Calculated properties

- La2SeF2Cl2 in R-3m, No. 166: PET-MAD-S 1.6+D3(BJ) (machine-learned potential) (remark: without LO-TO splitting) maximum zone-center phonon frequency (no LO-TO splitting) 308 cm⁻¹
- Ti7Cr in Cmmm: DFT (r2SCAN) (remark: without LO-TO splitting) maximum zone-center phonon frequency (no LO-TO splitting) 273 cm⁻¹
- ordered Ba0.5Ca0.5AuAg in P-3m1, No. 164: SevenNet-l3i5 (machine-learned potential) (remark: without LO-TO splitting) maximum zone-center phonon frequency (no LO-TO splitting) 151 cm⁻¹
- LiAlS2 in P-3m1, No. 164: PET-MAD-S 1.6 (machine-learned potential) (remark: without LO-TO splitting) maximum zone-center phonon frequency (no LO-TO splitting) 506 cm⁻¹
- BaFe2Si2N in I4/mmm, No. 139: DFT (PBEsol) (remark: without LO-TO splitting) maximum zone-center phonon frequency (no LO-TO splitting) 889 cm⁻¹
- Na2TlPSe4 in I-42m, No. 121, 2 GPa: DFT-LDA (remark: without LO-TO splitting) maximum zone-center phonon frequency (no LO-TO splitting) 420 cm⁻¹
- NiPt5Fe2 in I4/mmm, No. 139, under biaxial strain of -3.6% in the (001) plane, other dimensions fixed: MACE-MPA-0 (machine-learned potential) (remark: without LO-TO splitting) maximum zone-center phonon frequency (no LO-TO splitting) 268 cm⁻¹
- wolframite-type GaTaO4: PET-OMat-S (machine-learned potential) (remark: without LO-TO splitting) maximum zone-center phonon frequency (no LO-TO splitting) 803 cm⁻¹
- SrPbP in P4/nmm, No. 129: DFT (PBEsol) (remark: without LO-TO splitting) maximum zone-center phonon frequency (no LO-TO splitting) 318 cm⁻¹
- zincblende BeS: DFT (PBEsol) (remark: without LO-TO splitting) maximum zone-center phonon frequency (no LO-TO splitting) 579 cm⁻¹
- Ti4CuAg in P4/mmm, No. 123: EAM (force field) (remark: without LO-TO splitting) maximum zone-center phonon frequency (no LO-TO splitting) 277 cm⁻¹
- Cr2Co in Fd-3m, No. 227, ε_biax = -1.5% in the (111) plane: MEAM (force field) (remark: without LO-TO splitting) maximum zone-center phonon frequency (no LO-TO splitting) 823 cm⁻¹
- hexagonal InFeO3, 6 GPa: DFT (PBEsol) (remark: not the ground state; doubtful; without LO-TO splitting) maximum zone-center phonon frequency (no LO-TO splitting) 705 cm⁻¹
- LuZrTi2P2 in I4mm, +1.5% biaxial strain in the (001) plane, other dimensions held: DFT (PBEsol) (remark: without LO-TO splitting) maximum zone-center phonon frequency (no LO-TO splitting) 339 cm⁻¹
- Na2GaF5 in P4/mmm, No. 123: DFT (r2SCAN) (remark: without LO-TO splitting) maximum zone-center phonon frequency (no LO-TO splitting) 653 cm⁻¹
- TlGaSSe in P6_3mc, No. 186, ε_biax = +1.2% in the (0001) plane: r2SCAN+D3(BJ) (remark: without LO-TO splitting) maximum zone-center phonon frequency (no LO-TO splitting) 285 cm⁻¹
- Cs2AuCdI in P4/nmm, No. 129, 2 GPa: DFT (r2SCAN) (remark: without LO-TO splitting) maximum zone-center phonon frequency (no LO-TO splitting) 120 cm⁻¹
- 3R-MoS2 in R3m, No. 160, +1.5% uniaxial strain parallel to [11-20]: GFN1-xTB (tight binding) (remark: doubtful: it relaxed to a cell whose proportions differ from the given one's by over 8%; without LO-TO splitting) maximum zone-center phonon frequency (no LO-TO splitting) 400 cm⁻¹; vs experiment: unstrained MoS2 (P63/mmc): highest zone-centre phonon = 470 cm⁻¹ (300 K, infrared reflectivity)
- MnGaF6 in R-3: DFT (r2SCAN) (remark: without LO-TO splitting) maximum zone-center phonon frequency (no LO-TO splitting) 633 cm⁻¹
- BaSr5SSe3Te2 in Cm, No. 8, -0.8% uniaxial strain parallel to [100]: hybrid DFT (HSE06) (remark: without LO-TO splitting) maximum zone-center phonon frequency (no LO-TO splitting) 190 cm⁻¹
- Nb3In in Pm-3n, -0.5% biaxial strain in the (110) plane: DFT (PBEsol) (remark: without LO-TO splitting) maximum zone-center phonon frequency (no LO-TO splitting) 201 cm⁻¹
- ordered Mg0.25Hg0.25Zn0.5Te in R3m, No. 160: PET-OMat-S (machine-learned potential) (remark: without LO-TO splitting) maximum zone-center phonon frequency (no LO-TO splitting) 258 cm⁻¹
- BaCu2HfSe4 in I222, No. 23: PET-OMAD-S (machine-learned potential) (remark: without LO-TO splitting) maximum zone-center phonon frequency (no LO-TO splitting) 272 cm⁻¹
- BeZn4S5 in I-4m2, -1.2% biaxial strain in the (001) plane: PET-OMAD-S+D3(BJ) (machine-learned potential) (remark: without LO-TO splitting) maximum zone-center phonon frequency (no LO-TO splitting) 590 cm⁻¹